DFT results

hybrid DFT (HSE06) run on Cu2LaBaGe2 (P-3m1) finished: calculated band-gap energy = 0.0 eV
DFT (r2SCAN) run on TiZrHfN3 (P-3m1) finished: calculated band-gap energy = 0.0 eV
DFT (PBEsol) run on wolframite-type NbScO4 (P2/c), uniaxial [001] strain of +2% finished: calculated band-gap energy = 3.5 eV; vs experimental value: unstrained NbScO4 (monoclinic wolframite-type, P2/c): band gap = 4.8 eV (powder, UV-vis diffuse reflectance)
HISS run on MoW3S4O4 (Pm), uniaxial [100] strain of -2% finished: calculated band-gap energy = 1.5 eV
DFT (PBEsol) run on V2PdC (R3m) finished: calculated band-gap energy = 0.0 eV
HSE06+D3(BJ) run on AuSeCl (P-1) finished: calculated band-gap energy = 1.2 eV
PBE0 run on Ba2H3Br (P-3m1), +3% shear, axes [11-20] and [1-100] finished: calculated band-gap energy = 3.8 eV
r2SCAN+SOC run on C40 CrSi2 (P6222) finished: calculated band-gap energy = 0.6 eV; vs experimental value: band gap = 0.35 eV (C40, single crystal)
DFT (r2SCAN) run on Cu2RhAl3 (Cmmm) finished: calculated band-gap energy = 0.0 eV
DFT (LDA) run on HgCd3STe3 (P3m1), on the lattice of HgZn3STe3 finished: calculated band-gap energy = 0.0 eV
r2SCAN+rVV10 run on TaNb3As4 (C2) finished: calculated band-gap energy = 0.0 eV
M05 run on Ca2Si (Fm-3m) finished: calculated band-gap energy = 1.7 eV; vs experimental value: Ca2Si (Pnma): band gap = 0.9 eV (298 K, from conductivity slope or optical absorption edge, not stated which)
BEEF-vdW run on Pt2Ir (P-3m1) finished: calculated band-gap energy = 0.0 eV
hybrid DFT (HSE06) run on SrCaYAgSe4 (P2/m), +1.6% biaxial strain in the (001) plane finished: calculated band-gap energy = 1.9 eV
hybrid DFT (HSE06) run on SnGe3Si6 (R3m), biaxially strained by +2.4% in the (0001) plane finished: calculated band-gap energy = 0.6 eV
hybrid DFT (HSE06) run on AlRbPH (P63mc), biaxially strained by -1.5% in the (0001) plane finished: calculated band-gap energy = 2.9 eV
DSH run on CuAuK2S2 (C2/m) finished: calculated band-gap energy = 3.5 eV
vdW-DF-cx run on Ni3Pt6Nb2Sc (C2/m) finished: calculated band-gap energy = 0.0 eV
DD-RSH-CAM run on Al2InP3 (Imm2), at a pressure of 2 GPa finished: calculated band-gap energy = 2.2 eV
hybrid DFT (HSE06) run on MoMnN2 (P63/mmc) (remark: not the ground state) finished: calculated band-gap energy = 0.7 eV
DFT (PBEsol) run on InGaPBi (P3m1), keeping the InGaPSb lattice finished: calculated band-gap energy = 0.0 eV
hybrid DFT (HSE06) run on GaInCu2S4 (I-4) finished: calculated band-gap energy = 1.7 eV
hybrid DFT (HSE06) run on CuSrGe2Si (I4mm) finished: calculated band-gap energy = 0.0 eV
hybrid DFT (HSE06) run on Al2Sc3N5 (C2/m) finished: calculated band-gap energy = 1.7 eV